Calculated properties

Crystal; Space group; Theory; Average volume per atom [A^3/atom]; expt.
MgO; F-43m; r²SCAN; 11.8; MgO (Fm-3m): volume 9.34 Å³/atom (diffraction)
Ti6HfNb2In3; Cmmm, #65; mBEEF; 18.3; -
Na2InSbI6; R3, #146; PBEsol; 39.7; -
ScPdPtZn; F-43m, #216; PBEsol; 15.5; -
NbTiSi; P-62m; HISS; 15.5; -
HgPb2Cl4; C2/m, #12; PBEsol; 34.5; -
NbRuSi; P-6m2, #187; HSE06; 14.6; -
Li2LuYSe4; P2/m; WC; 21.9; -